Calculated properties

HISS predicts that La4ScSbSe2 [P2/m] has a volume of 31.3 Å³/atom. r2SCAN+rVV10 gives PdPtSn2S6 [Cm] a volume of 23.4 Å³/atom. MACE-MPA-0 (machine-learned potential) gives Cr2Mo5 [C2/m] a bulk modulus of 283 GPa. r2SCAN+rVV10 gives Ta4Pt5Pd [P4/mmm, No. 123] (+4.5% uniaxial strain along [100], other dimensions held) (remark: doubtful) an energy relative to the unstrained cell of 36.14 meV/atom. SevenNet-0 (machine-learned potential) gives RhRu7 [Fm-3m, No. 225] a formation energy of 0.01 eV/atom. PET-OMat-S (machine-learned potential) predicts that Hf10Ga6N [P-31m, No. 162] has a volume of 18.4 Å³/atom. mBJ predicts that ordered Rb1.5KLi0.5As [R-3m, No. 166] has a mean electron effective mass of 0.26 m_e. r2SCAN+rVV10 gives orthorhombic stannous selenide [Pnma, No. 62] a lattice constant a of 11.60 Å, a lattice constant b of 4.131 Å, a lattice constant c of 4.573 Å, a density of 5.994 g/cm³, a mean distance to the nearest neighbour of 2.756 Å and a shortest distance from Se to its first shell of neighbours of 2.756 Å. In the lab, SnSe (Pnma) shows a = 11.501, b = 4.153, c = 4.445 Å (orthorhombic Pnma layered, 295 K, earlier experimental crystal structure, on the paper's own axes) and a density of 6.179 g/cm³. r2SCAN+SOC predicts that Pt2AgAuGa4 [Pm] has a calculated band gap of 0.00 eV. PET-OMat-S (machine-learned potential) gives TaCoAl5 [P4/mmm, No. 123] an elastic constant C44 of 70.50 GPa, a Poisson's ratio (Hill average) of 0.254, a longitudinal speed of sound in a polycrystal of 6.041 km/s, a transverse speed of sound in a polycrystal of 3.467 km/s and an elastic Debye temperature of 460.2 K. DFT-HSE06 gives LuAgMo2O8 [P-3m1] a mean electron effective mass of 1.91 m_e. HSE12 predicts that SiCl3 [R-3, No. 148] (-0.8% biaxial strain in the (0001) plane) has a calculated smallest direct gap of 6.973 eV. DFT-r2SCAN gives indium orthovanadate [I41/a, No. 88] (on the lattice of ScVO4) (remark: doubtful) a hole mass (harmonic mean over directions) of 1.938 m_e. DFT-PBEsol gives C14H18Br2At2N2 [P-1] (remark: doubtful: the cell isn't fully relaxed) a mean electron effective mass of 3.51 m_e. DFT-PBEsol gives PdPt5 [C2/m, No. 12] (at 5 GPa) a density of states within about 0.2 eV of the Fermi level of 1.720 states/eV per atom. DFT-HSE06 gives MgY3Al2 [P4/mmm, No. 123] a volume of 24.6 Å³/atom. r2SCAN-L gives SrAsH [R3m, No. 160] (+0.75% biaxial strain in the (0001) plane) a volume of 22.4 Å³/atom. MS2 gives tungsten monocarbide [P63/mmc, No. 194] (on the lattice of WN) a density of states within about 0.2 eV of the Fermi level of 0.276 states/eV per atom. DFT-r2SCAN gives Al5P2As3 [I-4m2] (at 1 GPa) an onset of strong absorption (10 per μm) of 3.630 eV, a reflectance at 589 nm of 25.97 %, a refractive index at 589 nm of 3.078, an extinction coefficient at 589 nm of 0.001, a refractive index at 193 nm of 1.490 and an extinction coefficient at 193 nm of 2.981. SevenNet-0 (machine-learned potential) gives Hf4CoGa [P4/mcc] a bulk modulus of 120 GPa. SOGGA gives Nb2TaV2Al [C2/m] (+1.5% shear strain between [001] and [010]) a density of states within about 0.2 eV of the Fermi level of 0.940 states/eV per atom, an energy relative to the unstrained cell of 0.822 meV/atom and a shear stress of 1.129 GPa. DFT-r2SCAN gives La2Cu2Ag [Immm, No. 71] a formation energy of -0.19 eV/atom. MACE-MPA-0 (machine-learned potential) predicts that B5PAs3Sb [R3m, No. 160] has an elastic constant C44 of 61.48 GPa, a Poisson's ratio (Hill average) of 0.307, a Vickers hardness (empirical estimate) of 10.59 GPa, a longitudinal speed of sound in a polycrystal of 7.101 km/s, a transverse speed of sound in a polycrystal of 3.745 km/s and an elastic Debye temperature of 513.3 K. DFT-PBEsol predicts that TiAg2Al5 [I4/mmm] (on the lattice of TiCo2Al5) has an elastic constant C33 of 254.8 GPa, an elastic constant C44 of 133.1 GPa, a Poisson's ratio (Hill average) of 0.326, a longitudinal speed of sound in a polycrystal of 7.274 km/s, a transverse speed of sound in a polycrystal of 3.697 km/s and an elastic Debye temperature of 518.4 K. DFT-r2SCAN predicts that In2GaBNP3 [P1, No. 1] (+2% biaxial strain in the (010) plane, other dimensions held) has a hole mass (harmonic mean over directions) of 0.163 m_e, an energy relative to the unstrained cell of 10.36 meV/atom and a mean in-plane stress, positive in tension of 4.662 GPa. DFT-HSE06 gives GdSbO4 [I41/a, No. 88] (remark: doubtful: it includes the strain energy of another functional's geometry) a formation energy of -2.35 eV/atom. r2SCAN+D3(BJ) predicts that C3H3N7S3 [P-1] (remark: doubtful) has a lattice constant b of 9.341 Å. DFT-PBEsol gives CsBiSSe [R3m, No. 160] (+1.6% biaxial strain in the (0001) plane) a volume of 31.9 Å³/atom. DFT-PBEsol gives carbon ditelluride [Pnma, No. 62] a mean electron effective mass of 0.81 m_e. AM05 gives Al3BiTe2 [I4/mmm, No. 139] a density of states within about 0.2 eV of the Fermi level of 0.319 states/eV per atom. HSE06+D3 gives C9H8BrNS [P-1, No. 2] a calculated smallest direct gap of 3.127 eV. AM05 gives silver thioaluminate [P3m1, No. 156] a volume of 17.9 Å³/atom. Experiment gives it a volume of 18.14 Å³/atom (diffraction).